First-principles data

Formula	Space group	Case	Functional	Computed direct band gap [eV]	experimental value
InGaS2	#187	-	HSE06@PBE	1.765	-
CsTlSnF6	#156	-	r2SCAN meta-GGA	5.645	-
SnSSe	#74	-	HSE06@PBE	1.043	-
scheelite-type NaO4I	#88	biaxially strained by -3% in the (001) plane	DFT-LDA	1.782	-
InAlSb2	#160	-	PBE0@PBE	1.375	-
Pb3Ti2O7	#139	-	HSE03	2.891	-
SnGeO2	Cm	-	HSE06@PBE	2.694	-
cubic ScN	-	-	r²SCAN+SOC	1.282	smallest direct gap = 2.1 eV (rock-salt)
α-Ge3N4	-	(0001)-plane biaxial strain: +1%, cell clamped out of plane	HSE06@PBE	3.751	-
Ge2OF2	#12	-	GW (G0W0 from PBE)	4.888	-
InAlP2	P-4m2	+1.6% uniaxial strain along [001]	GW (G0W0 from PBE)	2.439	Al0.5In0.5P (alloy, F-43m): smallest direct gap = 2.69 eV (film, 5 K)
ScInAlN3	#156	-	SCAN	2.770	-
SnSi3O8	#5	-	HSE06@PBE	5.418	-
GaSc2Al3N6	#38	-	DFT (PBE)	1.759	-
GeSiO4	#65	-	GW (G0W0 from PBE)	5.370	-
Al12As9SbP2	Pm	+2.4% biaxial strain in the (010) plane	DFT (PBEsol)	1.022	-